| Crystal | Symmetry | Theory | Result | experimental value |
|---|---|---|---|---|
| BN | P-6m2 | DFT-LDA | arithmetic mean of the Voigt and Reuss shear moduli 101.2 GPa; modulus of elasticity (Hill average) 247.8 GPa; C11 942.9 GPa; C12 230.4 GPa; C13 0.63 GPa | BN (phase not stated): Young's modulus 83 GPa (ceramic, hot pressed, about 5% porosity); BN (zincblende, F-43m): shear modulus 410 GPa (ceramic, resonance ultrasound spectroscopy with micromechanics correction) |
| monoclinic In₅BP₆ | Cm | PET-OMat-S (machine-learned potential) | arithmetic mean of the Voigt and Reuss shear moduli 37.71 GPa; modulus of elasticity (Hill average) 95.16 GPa | - |
| RuNiSi | F-43m | r²SCAN | arithmetic mean of the Voigt and Reuss shear moduli 8.15 GPa; modulus of elasticity (Hill average) 24.15 GPa; C11 228.2 GPa; C12 200.5 GPa; C44 5.62 GPa | - |
| MgGe2O5 | Cmcm | SevenNet-0 (machine-learned potential) | arithmetic mean of the Voigt and Reuss shear moduli 69.71 GPa; modulus of elasticity (Hill average) 183.1 GPa; isotropic Poisson ratio (VRH) 0.313; longitudinal wave velocity of the polycrystalline aggregate 7.387 km s⁻¹; transverse sound velocity vt of the polycrystalline aggregate 3.853 km s⁻¹; ΘD (elastic) 576.5 K | - |